trigonal Mg₃Bi₂ was studied in PBEsol, where its atomic volume equals 27.5 A^3/atom. Ti₂V₄TaNbSi₈ in Amm2 (-0.8% axial strain in the [100] direction) was studied in SevenNet-l3i5 (machine-learned potential) (remark: doubtful: it relaxed to a cell whose proportions differ from the given one's by over 8%), where its atomic volume equals 14.4 A^3/atom. CdPbSSe in Pmm2 was studied in LAK, where its atomic volume equals 33.6 A^3/atom. Ta₃SbO₁₀ in Pm was studied in PBE, where its atomic volume equals 14.1 A^3/atom. Within PBEsol, ordered Ge₀.₇₅Sn₀.₂₅ in P-6m2 is found to have an atomic volume of 25.7 A^3/atom. Within rigid-ion Morse (force field), the barium calcium titanium oxide BaCaTi₂O₆ in P4/mmm is found to have an atomic volume of 12.1 A^3/atom. the tungsten ruthenium oxide WRu₃O₈ in Pmmm (+1% biaxial strain parallel to (001)) was studied in PET-MAD-S 1.6 (machine-learned potential), where its atomic volume equals 10.8 A^3/atom. Within PET-MAD-S 1.6 (machine-learned potential), the gallium aluminum indium nitride GaAl₃In₂N₆ in P3m1 is found to have an atomic volume of 12.2 A^3/atom. Within PBEsol, Mg3Zn2O5 in R-3m (-1.5% uniaxial strain along [0001]) is found to have an atomic volume of 9.4 A^3/atom. Be3HgS2Te2 in R3m was studied in PBEsol+D3(BJ), where its atomic volume equals 20.2 A^3/atom. Within MACE-MPA-0 (machine-learned potential), ordered CdSe₀.₅Te₀.₅ in P3m1 is found to have an atomic volume of 33.5 A^3/atom. W2MoSi6 in C2/m (+1% biaxial strain in the (010) plane) was studied in r2SCAN, where its atomic volume equals 13.6 A^3/atom. the cobalt bismuth telluride CoBiTe in P2/m was studied in PET-MAD-S 1.6 (machine-learned potential), where its atomic volume equals 22.3 A^3/atom. Within PBE, HfZrC2 in P4/mmm is found to have an atomic volume of 12.8 A^3/atom. ordered Ge₀.₈₇₅Sn₀.₁₂₅ in Amm2 was studied in r2SCAN, where its atomic volume equals 24.4 A^3/atom. Pb4Zn2SeTe5 in Pm was studied in PBE, where its atomic volume equals 34.6 A^3/atom. Within PBE, RuSiS₄ in Cmmm is found to have an atomic volume of 17.7 A^3/atom. Pt₃RhAl₄ intermetallic in R3 was studied in PBE, where its atomic volume equals 14.7 A^3/atom. Within CHGNet 0.3.0 (machine-learned potential), HfSiC2 in P63mc is found to have an atomic volume of 12.7 A^3/atom. the tantalum molybdenum carbide Ta₂MoC₃ in C2/m (+1.5% axial strain in the [001] direction) was studied in PBEsol, where its atomic volume equals 10.8 A^3/atom. Ag2ClBr in R-3m (+3% biaxial strain in the (0001) plane) was studied in PET-OMat-S (machine-learned potential), where its atomic volume equals 23.8 A^3/atom. In2SeS in P-6m2 was studied in r2SCAN+rVV10, where its atomic volume equals 27.9 A^3/atom. SbPbS₂ in P6₃/mmc was studied in PBEsol, where its atomic volume equals 26.4 A^3/atom. Within PBEsol, the gallium sulfide Ga₂S₃ in R-3c is found to have an atomic volume of 18.2 A^3/atom. In experiments on Ga2S3 (Cc), the volume is 21.34 Å³/atom (294 K, diffraction). Within PBEsol, Sc2InN3 in P-3m1 (+1% uniaxial strain along [0001]) is found to have an atomic volume of 11.8 A^3/atom. W₂Ti₂SSe₇ in Pm was studied in PBE+D3(BJ), where its atomic volume equals 20.1 A^3/atom. Within GFN1-xTB (tight binding), the zirconium selenide ZrSe₂ in Pa-3 is found to have an atomic volume of 23.4 A^3/atom. Within PBE, HfZrGe₂O₈ in I-4 is found to have an atomic volume of 10.7 A^3/atom. Within PBEsol, ordered Hf₁.₅Zr₀.₅N in Amm2 is found to have an atomic volume of 15.2 A^3/atom. Pb₃Ge₃WO₁₂ in R3 was studied in PBEsol, where its atomic volume equals 17.1 A^3/atom. GaAlO3 in Cm (-0.75% biaxial strain in the (001) plane) was studied in SevenNet-l3i5 (machine-learned potential), where its atomic volume equals 10.2 A^3/atom. RuNiAl₂ intermetallic in Fm-3m was studied in PBE, where its atomic volume equals 12.8 A^3/atom.